First-principles data

Cd2MgSeTe2 (space group Imm2, orthorhombic) was studied in HSE06, where its calculated smallest direct gap equals 1.833 eV.
BaMn2Bi2 (space group I4/mmm) (at 2 GPa) was studied in PBEsol (remark: doubtful: the gap is so narrow that the bands may be crossed or inverted), where its calculated smallest direct gap equals 0.293 eV.
B2 YAl was studied in HSE06, where its formation energy equals -0.5 eV/atom.
magnesium telluride (space group R3m, rhombohedral) was studied in r²SCAN0 (remark: doubtful: the k-mesh, or the interpolation on it, may be too coarse), where its calculated smallest direct gap equals 4.258 eV. Measurements on MgTe (F-43m) find a band gap of 3.6 eV.
RaSrSTe (space group R3m, rhombohedral) (with the lattice vectors of BaSrSTe) was studied in r2SCAN, where its mean distance to the nearest neighbour equals 3.187 Å and its mean distance from the Ra site to its 6 nearest neighbours equals 3.376 Å.
Within vdW-DF2, antiperovskite Ca3SnO (space group Pm-3m) (+1.5% biaxial strain in the (111) plane, other dimensions held) is found to have an energy relative to the unstrained cell of 4.125 meV/atom and a mean in-plane stress, positive in tension of 1.896 GPa.
Within PBEsol, HfPdTe4 (space group P-3m1) is found to have a volume of 27 Å³/atom.
SrNbOsGa (space group F-43m, cubic) was studied in LAK, where its hole mass (harmonic mean over directions) equals 0.548 m_e.
CaMg2Hg2 (space group I4/mmm, tetragonal) was studied in PBEsol, where its formation energy equals -0.4 eV/atom.
Within r²SCAN+rVV10, Ba2NiHg (space group R3m, rhombohedral) is found to have a formation energy of -0.2 eV/atom.
Within r2SCAN, RuCoNiAl3 (space group P4mm, tetragonal) ((110) plane strained biaxially by -2%) is found to have a lowest optical phonon at the zone centre (negative if imaginary) of 140.6 cm⁻¹.
ordered Zr0.5Ti0.5S2 (space group Imma, orthorhombic) was studied in PBEsol, where its calculated band gap equals 0.0 eV.